Formula, Symmetry, Case, Method, Remark, Result, experiment
ZrGeSi, No. 43, -, r²SCAN, -, magnetization M 0.00 μB/atom, -
Ca7BeNb8F48, No. 1, -, HSE, -, mass density 2.67 g/cm³, -
PbSb2O6-type CaSb2O6, -, -, r²SCAN, -, V/N 13.4 Å^3/atom, "volume 13.27 Å³/atom (294 K, diffraction)"
Li6Mg6In6Te17Se, No. 1, -, HSEsol, -, magnetization M 0.00 μB/atom, -
PbTeO4, No. 15, -, r2SCAN+rVV10, -, mass density 8.34 g/cm³; energy above the lowest-energy combination of other phases -49 meV per atom; cohesive energy (E_coh) 4.10 eV atom⁻¹, -
TlBa24N8F23, No. 8, -, r2SCANh, -, calculated band-gap energy 0.97 eV, -
KLiCu2Si4O12, No. 12, -, HSEsol, -, magnetization M 0.00 μB/atom, -
Ca2MgTeO6(011), No. 2, -, r²SCAN, -, specific surface energy 1.05 J m⁻², -
Ga11AlO18, No. 8, -, r2SCAN+rVV10, -, magnetization M 0.00 μB/atom, -
NaLiTiCl6(0001), No. 148, -, "HSE06, with the vacuum from r2SCAN+rVV10", -, "HSE06 depth of the valence band maximum below the vacuum level 8.83 eV; EA (HSE06, most stable surface) 5.12 eV", -
Bi3SCl7, No. 156, -, r2SCAN+D4, -, formation enthalpy -1.07 eV atom⁻¹, -
AlN, No. 55, -, r²SCAN, -, formation enthalpy -1.60 eV atom⁻¹, "AlN (P63mc): formation enthalpy -76.1 kcal/mol, or -1.65 eV/atom (298 K, dissociation pressure)"
TlLaO3, No. 185, -, r²SCAN, -, mass density 7.83 g/cm³; energy above the lowest-energy combination of other phases -33 meV per atom; cohesive energy (E_coh) 5.19 eV atom⁻¹, -
NiGa3V4O16, No. 2, -, r2SCAN+U, -, V/N 11.4 Å^3/atom, -
ordered WSe1.5S0.5, No. 8, -, r²SCAN, -, V/N 21.2 Å^3/atom, -
SnB4O7, No. 13, -, HSE, -, calculated band-gap energy 4.14 eV, -
Hf2In4Sn, P4/mbm, -, GGA-PBEsol, -, V/N 22.6 Å^3/atom, -
SrTiSiO5, No. 15, -, r²SCAN, -, magnetization M 0.00 μB/atom, -
MoFeGe(100), No. 216, without spin polarization, r²SCAN, -, WF 3.98 eV, -
Ni5Si3, No. 55, -, r²SCAN, -, magnetization M 0.00 μB/atom, -
La3RhO7, No. 63, -, r²SCAN, the magnetic order is undecided, magnetization M 0.18 μB/atom, -
Fe2Au3B, No. 11, -, r²SCAN, the magnetic order is undecided, magnetization M 0.87 μB/atom, -
TiNiSi-type NbOsSi, -, -, r²SCAN, -, shear modulus G 115 GPa; Young's modulus (Y) 301 GPa, -
La11Se12S4, No. 81, -, GGA-PBEsol, -, shear modulus G 35 GPa; Young's modulus (Y) 89 GPa, -